Compound & Symmetry & System & Theory & Remark & Result & measured \\
\hline
hexagonal AlBiSc$_2$O$_6$ & P-6m2 & - & HSE06 & - & computed direct band gap 3.217 eV & - \\
hexagonal ordered W$_{0.5}$Mo$_{0.5}$SSe & P-6m2 & - & GFN1-xTB (tight binding) & doubtful: it relaxed to a cell whose proportions differ from the given one's by over 8% & atomic volume 18.2 A^3/atom & - \\
monoclinic CuInH$_2$O$_2$ & C2 & at p = 8 GPa & PBEsol & - & unit-cell parameter a 7.832 Å; length of lattice vector b 5.075 Å; lattice constant c 2.954 Å; theoretical density 6.050 g/cm^3; ⟨d$_{NN}$⟩ 1.393 Å; shortest center-to-vertex distance in the H coordination polyhedron 1.002 Å & - \\
diamond (C) & - & - & HSE03 & - & computed electronic band gap 5.07 eV & band gap 5.3 eV (diamond, 300 K) \\
orthorhombic PbWO$_4$ & Pnna & - & MACE-MPA-0 (machine-learned potential) & - & Debye temperature from elastic constants 253.3 K & - \\
hexagonal ordered Ta$_{0.4}$Nb$_{0.6}$N & P-6m2 & under biaxial strain of +2.4% in the (0001) plane & PBEsol & - & strain along the (0001) plane normal -0.829 % & - \\
rhombohedral In$_2$Zn$_2$CdO$_6$ & R3m & - & PBE & doubtful: it includes the strain energy of another functional's geometry & formation energy from the elements -1.32 eV atom⁻¹ & - \\
AuGa3 & Pm-3n & - & PBEsol & doubtful & N(E) within ~0.2 eV of E$_F$ 0.410 states/eV per atom & - \\
orthorhombic TiGeO$_4$ & Pnc2 & - & PBE & - & lowest zone-center optical phonon frequency (negative if imaginary) 147.0 1/cm; one-third of the trace of the high-frequency dielectric tensor 6.012; zero-frequency electronic refractive index (directional average) 2.452 & - \\
rhombohedral YAgS$_2$ & R-3m & cell parameters taken from KYS$_2$ & HSE06 & - & computed direct band gap 2.708 eV & - \\
cubic HfZrCaPbO$_6$ & F-43m & - & SevenNet-0 (machine-learned potential) & - & lowest zone-center optical phonon frequency (negative if imaginary) -199.8 1/cm & - \\
zinc-blende InAs & F-43m & +4.5% shear strain between [001] and [110] & PET-OMat-S (machine-learned potential) & without LO-TO splitting & top zone-centre optical mode 202 1/cm & unstrained InAs (F-43m): highest zone-centre phonon 214.8 cm⁻¹ \\
WZ AlAs & - & - & GFN1-xTB (tight binding) & - & lowest zone-center optical phonon frequency (negative if imaginary) 38.25 1/cm & - \\
tetragonal ordered Si$_{1.5}$Ge$_{0.5}$C & I-4m2 & - & PBE & - & N(E) within ~0.2 eV of E$_F$ 0.201 states/eV per atom & - \\
trigonal Ba$_2$OSe & P3m1 & cell parameters taken from Ba$_2$OTe & HSE06 & - & computed direct band gap 2.655 eV & - \\
V2O2Te & I41md & at 15 GPa & LDA+U & - & total magnetic moment per atom 0.66 μB/atom & - \\
trigonal ordered TiPtS$_{0.5}$Se$_{3.5}$ & P3m1 & - & PBE+D3(BJ) & - & atomic volume 20.4 A^3/atom & - \\
MgCd2SnO4 & Amm2 & +2% uniaxial strain along [010] & r2SCAN+D3(BJ) & - & atomic volume 15.0 A^3/atom & - \\
rhombohedral Nb$_2$Ti$_5$C$_3$N$_4$ & R3m & - & SevenNet-0 (machine-learned potential) & - & atomic volume 10.2 A^3/atom & - \\
cubic SrSe & Fm-3m & cell parameters taken from SrTe & PBEsol & - & one-third of the trace of the high-frequency dielectric tensor 5.088; zero-frequency electronic refractive index (directional average) 2.256; optical anisotropy Δn (n$_e$ − n$_o$) 0.000 & unstrained SrSe (Fm-3m): electronic permittivity 4.24, refractive index 2.22 (at 589 nm) \\
orthorhombic ordered Zr$_{0.5}$Ti$_{0.5}$Se$_2$ & Cmmm & - & PBEsol & doubtful & N(E) within ~0.2 eV of E$_F$ 0.158 states/eV per atom & - \\
dhcp La & - & - & RPBE & - & N(E) within ~0.2 eV of E$_F$ 1.598 states/eV per atom & - \\
rhombohedral AlNi$_2$PtCu$_4$ & R-3m & at p = 12 GPa & LDA & - & N(E) within ~0.2 eV of E$_F$ 0.481 states/eV per atom & - \\
KTiHf2O6 & Fm-3m & - & PBE & - & formation energy from the elements -2.44 eV atom⁻¹ & - \\
cubic TiKRbCl$_6$ & F-43m & +1% [001] uniaxial strain & HSE06 & - & computed direct band gap 3.454 eV & - \\
trigonal ordered Sn$_{0.5}$Ge$_{0.25}$Si$_{0.25}$ & P3m1 & +3% [0001] uniaxial strain, lateral dimensions fixed & PBEsol & - & computed electronic band gap 0.00 eV & - \\
orthorhombic Pd$_3$Co$_5$Si$_2$Ge$_2$ & Pmm2 & at p = 4.5 GPa & PBE & - & total magnetic moment per atom 0.13 μB/atom & - \\
cubic ScInO$_3$ & Pm-3m & - & PBEsol & - & formation energy from the elements -1.82 eV atom⁻¹ & - \\
orthorhombic BSb$_3$As$_4$ & Amm2 & - & MACE-MPA-0 (machine-learned potential) & doubtful: it relaxed to a cell whose proportions differ from the given one's by over 8% & atomic volume 24.4 A^3/atom & - \\
orthorhombic In$_2$YN$_3$ & Immm & - & WC & doubtful: the gap is so narrow that the bands may be inverted & hole effective mass m$_h$* harmonically averaged over directions 0.450 mₑ & - \\
tetragonal ordered Ge$_{0.75}$Si$_{0.25}$ & P-4m2 & - & HSE06@PBE & - & computed electronic band gap 0.86 eV & - \\
tetragonal ordered In$_{0.25}$Ga$_{0.75}$N & P-4m2 & - & SevenNet-l3i5 (machine-learned potential) & - & atomic volume 12.8 A^3/atom & - \\